Computed values

[optB88-vdW] cubic Au3V [Pm-3m, #221]: C12 = 130.0 GPa, C44 = 35.05 GPa, highest spin magnetic moment among all atomic sites = 2.549 μB, νH = 0.427, longitudinal sound velocity vl (polycrystalline) = 3.281 km/s, polycrystalline shear wave velocity = 1.170 km/s
[AM05] cubic HgMg3Te4 [P-43m, #215], [001] axis strained uniaxially by +3%: min. optical phonon freq. at Γ (imag. as negative) = 32.64 1/cm
[hybrid DFT (HSE06)] Co3Ga2B2 [Cmmm]: mean density of states in a window of roughly ±0.2 eV centred on EF = 0.361 states/eV per atom
[DFT (r2SCAN)] orthorhombic Al3ScN4 [Amm2, #38], (010) in-plane biaxial strain of +2%, no out-of-plane cell relaxation: average nearest-neighbor distance = 1.936 Å, minimum first-shell coordination distance d_min of Sc = 2.051 Å, first-shell Sc bond distance (max.) = 2.083 Å
[DFT (PBEsol)] tetragonal Li4PoTe [P4/mmm, #123]: ε∞ (isotropic average) = 5.487, static refractive index n(0) averaged over directions = 2.342, signed birefringence (nε − nω) = -0.004
[WC] cubic RuMoV2 [Fm-3m, #225] (remark: doubtful): Fermi velocity averaged over the Fermi surface = 3.035 10⁵ m/s
[DFT (r2SCAN)] tetragonal La2GeMoO8 [I-4, #82], (001) biaxial strain, ε = +1.6% (remark: without LO-TO splitting): highest phonon wavenumber at q = 0 (without LO–TO splitting) = 892 1/cm
[DFT (PBEsol)] orthorhombic AlGa2Mn3 [Cmmm, #65]: min. optical phonon freq. at Γ (imag. as negative) = 161.4 1/cm
[DFT (PBEsol)] cubic AuMoNbTa [F-43m, #216] (remark: without LO-TO splitting): highest phonon wavenumber at q = 0 (without LO–TO splitting) = 204 1/cm
[PET-OMAD-S (machine-learned potential)] monoclinic AlIn4Sb3P2 [Cm, #8]: G_Hill = 23.30 GPa, polycrystalline Young's modulus (Hill) = 60.60 GPa, largest normal-mode wavenumber at the simulation cell's Brillouin-zone center = 400.4 1/cm, alloy formation enthalpy from the Imm2 parent compounds In4AlSb5 and In4AlP5 = 29.05 meV atom⁻¹, νH = 0.300, Vickers hardness (empirical model) = 3.519 GPa
[DFT (r2SCAN)] tetragonal Ga4Ti2Y [I4/mmm, #139]: ρph(300 K) in the ab plane = 53.60 micro-ohm cm, phonon contribution to the c-axis resistivity at 300 K = 26.09 micro-ohm cm, EPC constant λ = 0.446, electron mean free path λ (300 K) = 4.545 nm
[hybrid DFT (HSE06)] cubic BiOsNb [F-43m, #216]: average volume per atom = 20.6 Å³ per atom
[r2SCAN+rVV10] CuAl2-type NiTa2: average volume per atom = 15.3 Å³ per atom; vs measured: volume 15.55 Å³/atom (diffraction)
[DFT (PBEsol)] Ag4SnSb [P4/mmm], +1% biaxial strain in the (110) plane (remark: without LO-TO splitting): highest phonon wavenumber at q = 0 (without LO–TO splitting) = 141 1/cm
[PET-OMAD-S (machine-learned potential)] Lu2ZrN2 [R-3m] (remark: doubtful: it includes the strain energy of another functional's geometry): ΔHf = -1.52 eV/atom
[DFT (PBEsol)] tetragonal GaZn2PN4 [I-4, #82]: compression modulus = 197 GPa